First-principles data

ZnSe [Fm-3m] / PBE+D3 / average band velocity magnitude at EF 4.942 10⁵ m/s / ΔE relative to the ZB phase 266.4 meV atom⁻¹
Pd-Ti compound Pd3Ti [Pm-3m], lattice fixed to that of Pd3Sn / WC / average band velocity magnitude at EF 2.277 10⁵ m/s
α-Zr [P63/mmc] / LDA (remark: doubtful) / average band velocity magnitude at EF 2.929 10⁵ m/s
hcp Pb [P63/mmc] / r2SCAN (remark: doubtful) / average band velocity magnitude at EF 10.81 10⁵ m/s / total energy with respect to the face-centered cubic phase 18.49 meV atom⁻¹
hcp rhenium, (0001) in-plane biaxial strain of -2.4% / r2SCAN (remark: doubtful) / average band velocity magnitude at EF 6.039 10⁵ m/s
L12 Ni3Ge, under an applied pressure of 8 GPa / PBE / average band velocity magnitude at EF 1.684 10⁵ m/s
Ru-Ir compound RuIr [P-6m2] / PBEsol (remark: doubtful) / average band velocity magnitude at EF 5.544 10⁵ m/s
Ru3Mo [Pm-3m] / r2SCAN (remark: doubtful) / average band velocity magnitude at EF 5.232 10⁵ m/s
CsAu2 [P6/mmm] / PBE (remark: doubtful) / average band velocity magnitude at EF 9.355 10⁵ m/s
hcp Y [P63/mmc] / PBEsol / average band velocity magnitude at EF 2.774 10⁵ m/s / Drude ħω_p (rms average over x, y and z) 4.183 eV / ωp (basal plane) 3.513 eV / c-axis unscreened plasma energy 5.274 eV / directionally averaged resistivity–mean free path product 9.813 10⁻¹⁶ Ω m² / basal-plane resistivity scaling figure of merit (ρ0λ) 14.01 10⁻¹⁶ Ω m²
beta-PdCu, (110) in-plane biaxial strain of +1.5% / LDA / average band velocity magnitude at EF 3.747 10⁵ m/s
cubic rhenium(VI) oxide, uniaxial strain ∥ [110]: -2.25% / RPBE / average band velocity magnitude at EF 8.204 10⁵ m/s / Drude ħω_p (rms average over x, y and z) 5.574 eV / directionally averaged resistivity–mean free path product 13.28 10⁻¹⁶ Ω m² / energy relative to the unstrained structure 5.002 meV atom⁻¹ / uniaxial stress (tension positive) -4.938 GPa [expt.: unstrained ReO3 (Pm-3m): plasma energy = 5.5 eV]